DFT results

## SSeW in P-3m1, under biaxial strain of -1.6% in the (0001) plane
GW (G0W0 from HSE06) results
calculated band gap: 1.46 eV
measured: SSeW (P3m1): optical gap 1.84 eV (film, 1 layer, photoluminescence band centre)

## AsB2P in P-4m2, external pressure of 12 GPa
r2SCAN+D3(BJ) results
calculated band gap: 1.21 eV